First-principles data

Compound; Space group; System; Theory; Remark; Result; experimental value
orthorhombic FeIrO4; Cmmm, #65; -; r²SCAN; -; bulk modulus 217 GPa; -
hexagonal Y3SnN2; P6_3/mmc, #194; -; the Boltzmann equation for a metal (r2SCAN, scaled by Ziman's formula, with PBEsol's spin-orbit correction); -; phonon-limited resistivity at 77 K by Ziman's formula in r2SCAN, with any correction for spin-orbit coupling 4.90 μΩ cm; -
hexagonal CaZnOS (calcium zinc oxysulfide); P6_3mc, #186; -; HSE06; -; calculated band gap 3.96 eV; band gap 3.7 eV (experimental value quoted from Sambrook et al. 2007)
rhombohedral RaMg2(AsO4)2; R-3, #148; -; Boltzmann equation in r2SCAN; -; "share of the lattice thermal conductivity that is tunnelling between modes at 300 K by the Boltzmann equation in r2SCAN 8.59 %; ratio of the best direction's lattice thermal conductivity to the worst's at 300 K by the Boltzmann equation in r2SCAN 2.46; lattice thermal conductivity in its worst direction at 300 K by the Boltzmann equation in r2SCAN 1.80 W/(m K); mean width of the phonons, as a share of their frequency, at 300 K by the Boltzmann equation in r2SCAN 1.90 %; mean lattice thermal conductivity in r2SCAN at 300 K 3.56 W/(m K)"; -
tetragonal BiCuOSe (bismuth copper oxyselenide); P4/nmm, #129; (201)-oriented surface; r²SCAN; -; surface energy 0.49 J/m²; -
hexagonal YHfCoAs2; P6_3mc, #186; -; HSE06; -; calculated least direct gap 0.28 eV; -
Hg4Te3S; P-4m2; -; HSE06; -; volume 32.9 Å³ per atom; -
rhombohedral MgTi4C3; R-3m, #166; -; r²SCAN; -; formation energy -0.79 eV per atom; -
cubic Bi12O16(AsO4); I23, #197; -; r²SCAN; -; calculated band gap 0.00 eV; -
TiTe5; Cmcm; -; r2SCAN, for the best-conducting or the mean polarisation; above a zero of ε1 at 0.24 eV that is too damped to count; energy of the lowest plasmon for the best-conducting or the mean polarisation 17.02 eV; -
InAl2N3; P63mc; -; r²SCAN; -; "shear modulus 93 GPa; Young's modulus 238 GPa"; -
tetragonal Li2Ni2C; P4/mmm, #123; -; r²SCAN; -; "density 4.33 g/cm³; energy above competing phases 30 meV/atom; cohesive energy 4.07 eV/atom; states at Fermi level 0.37 per eV per atom"; -
SnSb2Te3; P3m1; -; r²SCAN; -; formation energy -0.15 eV per atom; -
monoclinic Ba2CaCuV2F14; C2/c, #15; -; Boltzmann equation in r2SCAN+U; without scattering by spins; "ratio of the lattice thermal conductivity in r2SCAN+U at 300 K in the best direction to that in the worst 1.26; lattice thermal conductivity in r2SCAN+U at 300 K in the worst direction 1.04 W/(m K); mean lattice thermal conductivity at 300 K by the Boltzmann equation in r2SCAN+U 1.18 W/(m K)"; -
Lu3Pt2Ga9; Immm; -; r²SCAN; -; bulk modulus 102 GPa; -
half-Heusler HfPdSn; F-43m; -; r²SCAN; -; formation energy -0.77 eV per atom; -
tetragonal Sc4O; I4_1/amd, #141; -; r2SCAN+rVV10; -; "largest atomic moment 0.76 μB; magnetisation 0.00 T; size of the spin polarisation at Fermi level 0.00 %; lead of parallel spins over the best other order -151 meV per magnetic atom"; -
PtSiSb; Pbca; -; HSE06+D3; -; formation energy -0.63 eV per atom; -
L12 Pt3Pb; -; -; PBEsol; -; "shear modulus 51 GPa; Young's modulus 141 GPa"; -
BiRhTe; P213; start: HSE06, carriers: holes; G₀W₀@HSE06, with spin-orbit coupling where it matters, averaged at 300 K, over all directions; -; mean hole mass by G0W0 0.37 mₑ; -
Au; Im-3m; -; Meep, on r2SCAN; -; "wire grid's extinction ratio at 365 nm 14.8 dB; wire grid's transmittance at 365 nm 60 %"; -
rhombohedral Y2AgZn16; R3m, #160; -; r²SCAN; -; "density 7.45 g/cm³; energy above competing phases 0 meV/atom; cohesive energy 2.10 eV/atom; states at Fermi level 0.27 per eV per atom"; -
tetragonal CuCd2GaTe4; I-42m, #121; -; r²SCAN; -; lattice thermal conductivity in its best direction at 300 K by the Boltzmann equation in r2SCAN 4.51 W/(m K); -
AuSi; Cmcm; -; r2SCAN+rVV10; -; "density 9.04 g/cm³; energy above competing phases 41 meV/atom; cohesive energy 4.27 eV/atom; states at Fermi level 0.046 per eV per atom"; -